Computed values

crystal, space group, case, theory, remark, result, expt.
ReSTe, "R3m, no. 160", -, rVV10, -, lowest ω_opt(Γ) (< 0 if imaginary) 105.2 1/cm, -
ordered Hf0.25Zr0.75O2, "P-4m2, no. 115", "+1.6% biaxial strain in the (001) plane, other dimensions held", PW91, doubtful, m_h* (harmonic average over directions) 1.450 m0, -
delta-TaN, Fm-3m, -, LDA, -, "near-Fermi-level density of states (DOS, window half-width ≈ 0.2 eV) 0.393 states/eV per atom", -
TaZrN2, P-6m2, on the lattice of HfZrN2, GGA-PBEsol, -, mean nearest-neighbor separation 2.245 angstrom; average distance from the Ta site to its 6 nearest neighbors 2.226 angstrom, -
ordered Hf0.5Zr0.5O2, "P21/c, no. 14", -, PW91, doubtful: it includes the strain energy of another functional's geometry, ΔE_f -3.57 eV per atom, -
Co6Pd, P-3m1, -, GGA-PBEsol, -, a-axis lattice constant 2.520 angstrom; lattice parameter c 28.20 angstrom; mass per unit volume 9.854 g/cm^3; mean nearest-neighbor separation 2.430 angstrom, -
RuCoNiGe6, P3m1, +5.4% shear strain between [1-100] and [0001], r²SCAN, -, "near-Fermi-level density of states (DOS, window half-width ≈ 0.2 eV) 0.406 states/eV per atom", -
ThCr2Si2-type YIr2Si2, -, -, SevenNet-0 (machine-learned potential), without LO-TO splitting, top zone-centre optical mode 413 1/cm, -
ordered Sn0.5Ge0.25Si0.25Se2, "Pmmm, no. 47", -, r²SCAN, -, mass per unit volume 5.294 g/cm^3; mean nearest-neighbor separation 2.569 angstrom; a-axis lattice constant 3.817 angstrom; lattice constant b 8.919 angstrom; lattice parameter c 8.937 angstrom; mean first-shell distance ⟨R⟩ for the Se site 2.670 angstrom, -
Ga3AsSb2, P3m1, -, r2SCAN+D3(BJ), -, "near-Fermi-level density of states (DOS, window half-width ≈ 0.2 eV) 0.015 states/eV per atom", -
Ni2PdSn, "F-43m, no. 216", on the lattice of Ni2CuSn, WC, -, "near-Fermi-level density of states (DOS, window half-width ≈ 0.2 eV) 0.588 states/eV per atom; ⟨v_F⟩ 5.583 10⁵ m/s; highest spin moment of any atom 0.000 Bohr magnetons", -
L12 NbIr3, -, -, GGA-PBE, -, V/N 15.1 Å³/atom, volume = 14.75 Å³/atom (diffraction)